First-principles data

1. Ba2Sb2O7 (C2/m, No. 12): revTPSS calculated bandgap energy 2.69 eV
2. TiRu2Ni (P4/mmm): r2SCAN E_form -0.31 eV atom⁻¹
3. Cr7Ge (Pm-3, No. 200), (111)-plane biaxial strain: +2%, cell clamped out of plane: HISS calculated bandgap energy 0.00 eV
4. Mg2TeS5 (C2/c, No. 15): PBEsol E_form -0.60 eV atom⁻¹
5. AgCuIn2Te4 (I-42m, No. 121): PBEsol 589 nm reflectivity 31.74 %, n at 589 nm 3.180, extinction coefficient at 589 nm 1.078, n at 193 nm 1.189, extinction coefficient at 193 nm 2.078
6. Cd5OTe4 (I-4m2, No. 119), ε = -3.6% along [001], all other strain components zero: HSE06 calculated bandgap energy 1.39 eV
7. Cr3Al2C2 (Cmmm, No. 65): PET-OMat-S (machine-learned potential) (remark: not the ground state) mean atomic volume 11.2 Å³/atom
8. CdMg5 (P-62m, No. 189): r2SCAN calculated bandgap energy 0.00 eV
9. Mn3PbGe2 (P6/mmm, No. 191): HSE03 electronic density of states near the Fermi level (within about 0.2 eV) 0.536 states/eV per atom, spin polarization P close to the Fermi level -15.26 %, largest on-site spin moment 3.325 Bohr magnetons
10. Bi2PbO5 (Cmc21, No. 36): r2SCAN crystal density 9.402 g cm⁻³, mean nearest-neighbour (NN) spacing 2.128 Å, lattice parameter along the a axis 17.14 Å, cell length b 5.421 Å, lattice constant c 5.360 Å, mean distance between the lead site and the 4 closest atoms 2.093 Å
11. Mn4Hg2SeTe5 (Cm, No. 8): r2SCAN mean atomic volume 32.1 Å³/atom
12. ScAsS2 (C2/c, No. 15): HSE06 (remark: doubtful: it includes the strain energy of another functional's geometry) E_form -1.06 eV atom⁻¹
13. CH6BF4N3 (R3m, No. 160): r2SCAN calculated smallest valence-to-conduction band gap at the same k-point 6.354 eV; vs lab value: optical gap 6.42 eV (UV transmission cut-off edge)
14. Pb2Cd6S7Se (P3m1, No. 156): r2SCAN 589 nm reflectivity 23.57 %, n at 589 nm 2.872, extinction coefficient at 589 nm 0.201, n at 193 nm 1.777, extinction coefficient at 193 nm 1.652
15. Ca2LaIn9 (I4/mmm, No. 139), I4/mmm ordering, 67% unlike pairs: r²SCAN+SOC (remark: doubtful: it includes the strain energy of another functional's geometry) E_form -0.46 eV atom⁻¹
16. AuCl3 (P21/c): r²SCAN+D3(BJ) onset energy of strong light absorption (abs. coeff. 10/μm) 1.884 eV, 589 nm reflectivity 28.43 %, n at 589 nm 2.879, extinction coefficient at 589 nm 1.022, n at 193 nm 1.755, extinction coefficient at 193 nm 0.490
17. Zr2AuNiCu2In2 (P-4m2, No. 115): PET-OMat-S (machine-learned potential) K0 121 GPa
18. wurtz-stannite Ag2HgGeS4: HSE06 calculated smallest valence-to-conduction band gap at the same k-point 1.369 eV, median ħω of optical transitions 6.078 eV
19. VRh (Pmma), on the lattice of NbRh: PBEsol electronic density of states near the Fermi level (within about 0.2 eV) 1.365 states/eV per atom, Fermi velocity averaged over the Fermi surface 2.955 10⁵ m/s, spin polarization P close to the Fermi level -2.37 %, largest on-site spin moment 0.663 Bohr magnetons
20. hexagonal C40 TiSi2: r2SCAN elastic stiffness c33 420.1 GPa, elastic stiffness c44 96.73 GPa, Poisson's ratio νH in the Hill approximation 0.169, vL (polycrystal) 8.842 km s⁻¹, shear sound speed (polycrystalline) 5.578 km s⁻¹, elastic Debye temperature θD 758.3 K; vs lab value: TiSi2 (Fddd): Poisson's ratio 0.188 (single crystal, Hill average of Nakamura's measured elastic constants), longitudinal speed of sound 8.629 km/s (single crystal, Hill average of Nakamura's measured single-crystal elastic constants), transverse speed of sound 5.345 km/s (single crystal, Hill average of Nakamura's measured single-crystal elastic constants), Debye temperature 662 K (single crystal, calorimetric, T^3 term of the specific heat)
21. MgNi2Al (P4/mmm, No. 123): PBEsol+DMFT largest local d moment surviving at long times in the paramagnet 0.070 Bohr magnetons, maximum equal-time d-shell moment 0.906 Bohr magnetons, quasiparticle mass renormalization 1.212
22. Mn2FeGa (P4/mmm, No. 123): MS-B86bl electronic density of states near the Fermi level (within about 0.2 eV) 0.715 states/eV per atom, Fermi velocity averaged over the Fermi surface 2.541 10⁵ m/s, spin polarization P close to the Fermi level 28.23 %, largest on-site spin moment 2.709 Bohr magnetons
23. C5H10N2O5 (C2/c, No. 15), at 1 gigapascals: rVV10 lattice parameter along the a axis 18.84 Å, cell length b 6.377 Å, lattice constant c 6.024 Å, crystal density 1.635 g cm⁻³, mean nearest-neighbour (NN) spacing 1.109 Å, shortest center-to-vertex distance in the N coordination polyhedron 1.021 Å; vs lab value: C5H10N2O5 (C2/c): a = 18.725, b = 6.512, c = 6.421 Å (150 K, X-ray diffraction, on the paper's own axes)
24. NbSn2S2Se4 (P3m1, No. 156): rev-vdW-DF2 electronic density of states near the Fermi level (within about 0.2 eV) 0.484 states/eV per atom